Task: estimate the GGA-PBE result for Cs2GeF6 in Fm-3m, #225.
Answer: atomic volume 21.7 A^3/atom
Measurements on it find a volume of 20.18 Å³/atom (diffraction).

Q: What does r²SCAN+rVV10 give for HfMgCs2Te4 in C222, #21?
A: The atomic volume is 41.7 A^3/atom.

Q: What does r²SCAN give for Co2CsS4 in I4/m, #87?
A: The atomic volume is 25.1 A^3/atom.

Q: What does r²SCAN give for Li2NaN3 in P2/m, #10?
A: The atomic volume is 9.6 A^3/atom.

Task: estimate the r²SCAN result for NaAgN2O4 in Cm, #8.
Answer: atomic volume 13.7 A^3/atom
In experiments on NaAgN2O4 (F222), the volume is 14.32 Å³/atom (diffraction).

Q: What does r²SCAN+U give for Al2VO8P in I-4, #82?
A: The atomic volume is 17.3 A^3/atom.

Task: estimate the r²SCAN result for stannite-type CuMn2InSe4 in I-42m.
Answer: atomic volume 24.7 A^3/atom

Task: estimate the r²SCAN result for TiVSn in I4mm.
Answer: atomic volume 17.3 A^3/atom